DFT results

compound & space group & case & theory & remark & result & measured \\
\hline
kagome iron germanide & - & - & DFT-PBEsol & - & density of states within about 0.2 eV of the Fermi level 0.806 states/eV per atom; spin polarisation near the Fermi level -57.42 %; largest spin moment on one atom 1.348 μB & ordered moment 1.6 μB (single crystal, for Fe, 4.2 K, single-crystal neutron diffraction) \\
HgAg$_{3}$Ti$_{4}$Zr$_{4}$ & I4mm, No. 107 & - & SOGGA & - & density of states within about 0.4 eV of the Fermi level 0.898 states/eV per atom & - \\
NbTaSc & P3m1, No. 156 & - & DFT-PBEsol & - & energy of formation 0.15 eV per atom & - \\
Co$_{2}$BaSi & P6$_{3}$/mmc, No. 194 & (0001) biaxial strain, ε = -2.4% & DFT (r2SCAN) & doubtful & orbital moment of the most magnetic element 0.050 μB; energy relative to the unstrained cell 22.09 meV/atom; mean in-plane stress, positive in tension -7.255 GPa & - \\
BiCu$_{2}$NdO$_{2}$Se$_{2}$ & P4mm, No. 99 & - & MACE-MPA-0 (machine-learned potential) & - & energy of formation -1.36 eV per atom & - \\
Hg$_{3}$CdSTe$_{3}$ & Amm2, No. 38 & (001) biaxial strain, ε = +1% & optPBE-vdW & - & energy relative to the unstrained cell 0.581 meV/atom; mean in-plane stress, positive in tension 0.273 GPa & - \\
Ag$_{3}$Ta & P4/nmm, No. 129 & - & DFT-PBEsol & - & energy of formation 0.06 eV per atom & - \\
Mo$_{2}$S$_{2}$SeTe & P3m1, No. 156 & (0001) biaxial strain, ε = -2% & r2SCAN+rVV10 & - & hole mass (harmonic mean over directions) 1.276 m_e; energy relative to the unstrained cell 12.75 meV/atom; mean in-plane stress, positive in tension -5.028 GPa & - \\